Calculated properties

HfVB3 (Cmcm) was studied in DFT (r2SCAN), where its average volume per atom equals 10 Å^3/atom.
triclinic C15H13NiS4 (P-1) was studied in r2SCAN+rVV10, where its average volume per atom equals 11 Å^3/atom.
triclinic LiFeHP2O7 (P-1) was studied in r2SCAN+U, where its average volume per atom equals 10 Å^3/atom.
orthorhombic Ba3(BH4)3(BO3) (Cmc21) was studied in DFT (r2SCAN), where its average volume per atom equals 13 Å^3/atom.
Within DFT (r2SCAN), monoclinic ZnPdGaO4 (C2/m) is found to have an average volume per atom of 11 Å^3/atom.
Within DFT (r2SCAN), orthorhombic Ba3(CN2)2 (Immm) is found to have an average volume per atom of 19 Å^3/atom.
triclinic C24H18N6 (P-1) was studied in r2SCAN+rVV10, where its average volume per atom equals 10 Å^3/atom. In experiments on C24H18N6 (P-1), the volume is 10.20 Å³/atom (298 K, diffraction).
rhombohedral InZrS2 (R-3m) was studied in r2SCAN+rVV10, where its average volume per atom equals 24 Å^3/atom.
orthorhombic BaCuMnTe3 (Cmcm) was studied in r2SCAN+rVV10, where its average volume per atom equals 28 Å^3/atom.
Within r2SCAN+rVV10, C18H24MgN2O10 (P-1) is found to have an average volume per atom of 9 Å^3/atom.
Within DFT (r2SCAN), tetragonal CeRu2P2 (I4/mmm) is found to have an average volume per atom of 16 Å^3/atom.
Within r2SCAN+rVV10, triclinic In2TaBr8 (P-1) is found to have an average volume per atom of 32 Å^3/atom.
Within DFT (r2SCAN), monoclinic CsK2ScF6 (P21/c) is found to have an average volume per atom of 19 Å^3/atom.
Within DFT (r2SCAN), monoclinic Mg2Au2Ga3 (C2/m) is found to have an average volume per atom of 18 Å^3/atom.
Sr2Co2Si2C (C2/m) was studied in DFT (r2SCAN), where its average volume per atom equals 18 Å^3/atom.
Within DFT (r2SCAN), monoclinic Ba2Au6GeSb (C2/m) is found to have an average volume per atom of 26 Å^3/atom.
Within r2SCAN+rVV10, orthorhombic Fr2LiNbSe4 (Fddd) is found to have an average volume per atom of 36 Å^3/atom.
monoclinic Ni2MnSe4 (C2/m) was studied in DFT (r2SCAN), where its average volume per atom equals 18 Å^3/atom.
Within DFT (r2SCAN), trigonal Ti8Al4CO3 (P-3m1) is found to have an average volume per atom of 13 Å^3/atom.
hexagonal Ce2RhSi3 (P6/mmm) was studied in DFT (r2SCAN), where its average volume per atom equals 20 Å^3/atom. Experimentally, Ce2RhSi3 (P-62c) has a volume of 20.79 Å³/atom (diffraction).
Within DFT (r2SCAN), tetragonal UPdGa5 (P4/mmm) is found to have an average volume per atom of 18 Å^3/atom.
Within DFT (r2SCAN), WC-type CrC is found to have an average volume per atom of 8 Å^3/atom.
Within r2SCAN+rVV10, monoclinic Rb3NaTh2S6 (C2/m) is found to have an average volume per atom of 29 Å^3/atom.
Within DFT (r2SCAN), orthorhombic Y3Pd5 (Cmcm) is found to have an average volume per atom of 20 Å^3/atom.